DFT results

GdSn3V7WO28 [P1] was studied in DFT (r2SCAN), where its formation energy equals -2.41 eV per atom.

Within DFT (r2SCAN), α-platinic oxide [P3̄m1] is found to have a formation energy of -0.57 eV per atom. Measurements on PtO2 (phase not stated) find a formation enthalpy of -133.98 kJ/mol (298 K).

Within DFT (r2SCAN), RbHf₂N₃ [I4/mmm] is found to have a formation energy of -1.54 eV per atom.

La₃CBi [Pm3̄m] was studied in r2SCAN+rVV10, where its formation energy equals -0.66 eV per atom.

Within LAK, Ba20Ca20Mg18Al3P39 [Cm] is found to have a formation energy of -1.17 eV per atom.

SrLaAlVO₆ [I4̄] was studied in hybrid DFT (HSE06), where its formation energy equals -3.15 eV per atom.

Within r2SCAN+rVV10, Tl₂Ga₂SiSe₆ [I4/mcm] is found to have a formation energy of -0.64 eV per atom.

Within DFT (r2SCAN), LuScC [R3] is found to have a formation energy of -0.47 eV per atom.

Within DFT (r2SCAN), ThCu₄In [F4̄3m] is found to have a formation energy of -0.14 eV per atom.

Within r2SCAN+rVV10, NbNiPt₂ [I4/mmm] is found to have a formation energy of -0.63 eV per atom.

Within DFT (r2SCAN), BiRhO3 [R3c] is found to have a formation energy of -1.06 eV per atom.

Within DFT (r2SCAN), NiPt2P6 [Pbca] is found to have a formation energy of -0.65 eV per atom.

Within DFT (r2SCAN), B1 calcium monotelluride is found to have a formation energy of -1.93 eV per atom. Experimentally, CaTe (Fm-3m) has a formation enthalpy of -263.6 kJ/mol (B1, 298.15 K).

Within DFT (r2SCAN), BeScAlO₄ [Pnma] is found to have a formation energy of -3.29 eV per atom.

Within DFT (r2SCAN), Ta4C3 [R3m] is found to have a formation energy of -0.66 eV per atom.

WO₃ (tungstia) [Amm2] was studied in DFT (r2SCAN), where its formation energy equals -2.30 eV per atom. In the lab, WO3 (P21/c) shows a formation enthalpy of -842.9 kJ/mol.

Within rev-vdW-DF2, Pt4Br7F9 [P2] is found to have a formation energy of -0.88 eV per atom.

Within r2SCAN+U, CsVF₃ [R3̄m] is found to have a formation energy of -3.04 eV per atom.

Within DFT (r2SCAN), AuTaN2 [P-1] is found to have a formation energy of -0.61 eV per atom.

Within r2SCAN+rVV10, Mg3SeS2 [Cmcm] is found to have a formation energy of -1.59 eV per atom.

Li₄Zn₂GaAsS₈ [C2] was studied in r2SCAN+rVV10, where its formation energy equals -0.98 eV per atom.

NaZr₆Co₄As₇ [P3m1] was studied in DFT (r2SCAN), where its formation energy equals -0.93 eV per atom.

CsTa2V4Sb6 [C2/m] was studied in r2SCAN+rVV10, where its formation energy equals -0.31 eV per atom.

MnCrHfO₇ [R3̄] was studied in r2SCAN+U+rVV10, where its formation energy equals -2.30 eV per atom.

Sr₅Sn₂As₆ [Pbam] was studied in r2SCAN+rVV10, where its formation energy equals -1.10 eV per atom.

Li5Ga11Sb6SiSe12 [P1] was studied in r2SCAN+rVV10, where its formation energy equals -0.69 eV per atom.

PdPtB [P212121] was studied in DFT (r2SCAN), where its formation energy equals -0.32 eV per atom.

Within r2SCAN+rVV10, ordered CdTe₀.₅S₀.₅ [Pna2₁] is found to have a formation energy of -0.64 eV per atom.

Within r2SCAN+rVV10, HfTi₂O₆ [C2/m] is found to have a formation energy of -3.50 eV per atom.

Within r2SCAN+rVV10, Sn₂W₈Se₁₃S₁₆ [P1̄] is found to have a formation energy of -0.59 eV per atom.

Zr36ReAl17C18 [P-6m2] was studied in DFT (r2SCAN), where its formation energy equals -0.71 eV per atom.

Ba₈Sr₈Ca₇GdBiMo₇O₄₈ [P1] was studied in DFT (r2SCAN), where its formation energy equals -2.88 eV per atom.